Computed values

Q: What does PBEsol+D3(BJ) give for K2SeBr6 (Fm-3m) (+2% uniaxial strain along [110]) (remark: doubtful)?
A: The mean electron mass is 0.25 electron masses.

Q: What does MACE-MPA-0 (machine-learned potential) give for Fe2GaSi (P-6m2)?
A: The elastic constant C44 is 69.52 GPa, the Poisson's ratio (Hill average) is 0.268, the longitudinal speed of sound in a polycrystal is 6.192 km/s, the transverse speed of sound in a polycrystal is 3.486 km/s and the elastic Debye temperature is 478.9 K.

Task: estimate the DFT (PBEsol) result for Sn3S2Se (Immm).
Answer: density 5.635 g/cm³, mean distance to the nearest neighbour 2.876 Å, lattice constant a 4.106 Å, lattice constant b 5.820 Å, lattice constant c 12.31 Å and mean distance from the Sn site to its 6 nearest neighbours 2.906 Å

Q: What does DFT (PBE) give for ordered Ge0.25Si0.75 (R3m) (at 4 GPa)?
A: The volume is 20.2 Å³ per atom.

Q: What does HSE06 hybrid DFT give for HfZrTi2O8 (Cm) (-2% uniaxial strain along [010])?
A: The calculated band gap is 5.09 eV.

Task: estimate the PET-OMat-S (machine-learned potential) result for Co6PdNi (Pm).
Answer: bulk modulus 166 GPa

Task: estimate the DFT (PBEsol) result for orthorhombic BaPbO3 (+0.5% uniaxial strain along [100]) (remark: doubtful: the gap is so narrow that the bands may be inverted).
Answer: hole mass (harmonic mean over directions) 1.622 m_e

Q: What does DFT (PBEsol) give for Co11Pd3 (P3m1) (-2.4% biaxial strain in the (0001) plane) (remark: doubtful)?
A: The energy relative to the unstrained cell is 21.31 meV/atom.

Task: estimate the PET-OMat-S (machine-learned potential) result for LuS2 (P4/nmm).
Answer: energy of formation -1.60 eV per atom

Task: estimate the DFT (PBEsol) result for RuAl2 (I4/mmm) (-1% uniaxial strain along [100]).
Answer: volume 13.7 Å³ per atom

Task: estimate the rev-vdW-DF2 result for WMoSTe3 (P3m1) (+2% biaxial strain in the (0001) plane, other dimensions held).
Answer: lowest optical phonon at the zone centre (negative if imaginary) 22.71 cm⁻¹

Task: estimate the mBJ result for insoluble anhydrite (CaSO4) (remark: doubtful).
Answer: hole mass (harmonic mean over directions) 4.787 m_e

Q: What does MACE-MPA-0 (machine-learned potential) give for In2Al3NP4 (Cm) (-1% biaxial strain in the (010) plane)?
A: The volume is 19.9 Å³ per atom.

Q: What does Stillinger-Weber (force field) give for hexagonal CdS (+1% uniaxial strain along [11-20]) (remark: without LO-TO splitting)?
A: The top optical phonon is 382 cm⁻¹.
Experiment gives CdS (F-43m) a highest zone-centre phonon of 246 cm⁻¹ (film, 4.1 nm, 100 K, in situ resonant Raman).

Task: estimate the DFT (PBE) result for Mo2Al3 (I4/mmm) (on the lattice of Ru2Al3).
Answer: resistivity times mean free path, ρλ (along c) 14.08 10⁻¹⁶ Ω m²

Q: What does DFT (PBEsol) give for low cristobalite (SiO2) (+1.5% shear strain between [110] and [001])?
A: The mean distance to the nearest neighbour is 1.618 Å, the shortest distance from Si to its first shell of neighbours is 1.617 Å and the longest distance from Si to its first shell of neighbours is 1.621 Å.

Q: What does DFT-LDA give for CdYPd (P-62m)?
A: The density of states within about 0.2 eV of the Fermi level is 0.734 states/eV per atom.

Task: estimate the DFT (PBEsol) result for TiVCN (P4/mmm).
Answer: elastic constant C13 128.5 GPa, elastic constant C33 614.3 GPa, elastic constant C44 185.9 GPa, Poisson's ratio (Hill average) 0.217, longitudinal speed of sound in a polycrystal 10.22 km/s and transverse speed of sound in a polycrystal 6.144 km/s

Q: What does GW (G₀W₀@PBE) give for perovskite-type RbNbO3 (Amm2) (+1.2% uniaxial strain along [001])?
A: The calculated band gap is 3.69 eV.

Task: estimate the DFT-LDA result for SbBr3 (C2/m) (-2.4% uniaxial strain along [100]).
Answer: calculated band gap 2.05 eV

Q: What does DFT (PBE) give for β-WSi2?
A: The lowest optical phonon at the zone centre (negative if imaginary) is 150.4 cm⁻¹.

Q: What does PET-OMat-S (machine-learned potential) give for Pb2CdSeTe2 (P-3m1)?
A: The volume is 31.3 Å³ per atom.

Q: What does DFT (PBE) give for L10 FePt (remark: without LO-TO splitting)?
A: The top optical phonon is 226 cm⁻¹.

Task: estimate the DFT (PBEsol) result for AuGa3 (Pm-3n) (remark: doubtful).
Answer: density of states within about 0.2 eV of the Fermi level 0.414 states/eV per atom

Q: What does DFT (PBEsol) give for Sn3CO8 (C2)?
A: The volume is 12.4 Å³ per atom.

Task: estimate the RPBE result for CaAl2Si2-type BaCd2As2.
Answer: calculated smallest direct gap 0.309 eV
Measurements on it find a band gap of 0.73 eV (powder, photoluminescence).

Q: What does DFT (PBEsol) give for Si2CSn (Pmm2) (at 10 GPa)?
A: The longest distance from Sn to its first shell of neighbours is 2.175 Å and the change in volume is -7.811 %.

Task: estimate the DFT (PBE) result for a 2D sheet of LiGaSSe (remark: doubtful).
Answer: work function 5.82 eV

Q: What does PBE+D3(BJ) give for ZnCl2 (R-3m)?
A: The elastic constant C33 is 25.50 GPa, the elastic constant C44 is 5.18 GPa and the Poisson's ratio (Hill average) is 0.295.

Q: What does DFT-LDA give for ThCr2Si2-type BaRh2As2 (I4/mmm) (+2% uniaxial strain along [100])?
A: The calculated band gap is 0.00 eV.

Q: What does DFT-LDA give for TiS2 (P-3m1)?
A: The lowest optical phonon at the zone centre (negative if imaginary) is 172.9 cm⁻¹.

Q: What does DFT (PBE) give for ScB3N4 (Cm)?
A: The calculated band gap is 1.16 eV.